With PBEsol, we obtain for trigonal Mo₂Nb [P3̄m1, trigonal] a lowest zone-centre optic mode frequency (negative when imaginary) of 204.1 cm-1, a phonon contribution to the basal-plane electrical resistivity at room temperature of 4.275 μΩ·cm, a ρph(300 K) along c of 4.170 μΩ·cm, an electron-phonon interaction constant lambda of 0.275 and a 300 K electron mean free path of 17.32 nm.
With PBE, we obtain for SbGaNAs [Pmm2] a near-Fermi-level density of states (DOS, window half-width ≈ 0.2 eV) of 0.242 states/eV per atom and a mean Fermi speed of 5.684 10⁵ m/s.
With MACE-MPA-0 (machine-learned potential), we obtain for tetragonal AlCo₂Nb [P4/mmm, tetragonal] a G_VRH of 87.22 GPa, a Young's modulus E in the Hill approximation of 228.7 GPa, an elastic tensor component C11 of 299.1 GPa, an elastic tensor component C12 of 116.7 GPa, an elastic tensor component C13 of 164.3 GPa and an elastic tensor component C33 of 350.1 GPa.
Calculations on L12 Pt₃Zn [Pm3̄m, cubic] with PBEsol yield an average volume per atom of 14.5 Å³ per atom. When it is measured, the volume is 14.75 Å³/atom (diffraction).
Calculations on wurtzite AlN [P63mc] (-2% biaxial strain in the (0001) plane) with PBEsol+D3 yield an effective mass of electrons of 0.31 m_0.
With PBEsol, we obtain for B3As2Bi [P3m1] a bulk modulus B0 of 114 GPa.
Calculations on trigonal Pb₂S₂SeSn [P3̄m1, trigonal] with PBEsol yield a formation energy of -0.51 eV atom⁻¹.
Calculations on CrB-type GaLa with PBEsol yield a near-Fermi-level density of states (DOS, window half-width ≈ 0.2 eV) of 0.941 states/eV per atom, a mean Fermi speed of 2.315 10⁵ m/s, a ħω_p (directional average) of 2.590 eV and an orientation-averaged ρλ product of 25.17 10⁻¹⁶ Ω m².
Calculations on CuAu-ordered Ga₀.₅Al₀.₅N [P4̄m2, tetragonal] (+2.4% biaxial strain in the (001) plane, other dimensions held) with PBE yield a directional harmonic mean hole mass ⟨1/mh*⟩⁻¹ of 0.475 m_0.
Calculations on hexagonal TeZn [P6₃mc, hexagonal] (at 3 GPa) with LDA yield an effective mass of electrons of 0.18 m_0. As measured, TeZn (cubic, F-43m) at ambient pressure has an electron mass of 0.122 m_e.
With PET-OMAD-S (machine-learned potential), we obtain for Ru3Ir [Pm-3m] a G_VRH of 234.6 GPa, a Young's modulus E in the Hill approximation of 568.9 GPa, a highest Γ-point phonon frequency of the simulation cell of 177.0 cm-1, a mixing energy relative to Ir and Ru in the Fm3̄m structure of -47.81 meV atom⁻¹, a Poisson's ratio (Hill) of 0.212 and a longitudinal wave velocity of the polycrystalline aggregate of 6.499 km/s.
With PET-OMAD-S (machine-learned potential), we obtain for ilmenite-type O₃TiZn [R3̄, rhombohedral] a G_VRH of 53.96 GPa, a Young's modulus E in the Hill approximation of 147.4 GPa, an elastic tensor component C11 of 323.7 GPa, an elastic tensor component C12 of 169.7 GPa, an elastic tensor component C13 of 114.5 GPa and an elastic tensor component C33 of 242.8 GPa.